According to PBE+D3(BJ), MgO3Zn2 [P3m1] (P3m1 configuration, 33% heteroatomic pairs) has a calculated smallest valence-to-conduction band gap at the same k-point of 1.243 eV. In experiments on MgO3Zn2 (alloy, P63mc), the band gap is 3.99 eV (film, optical transmission).

At the rev-vdW-DF2 level, a sheet of GeSe shows a calculated smallest valence-to-conduction band gap at the same k-point of 1.190 eV.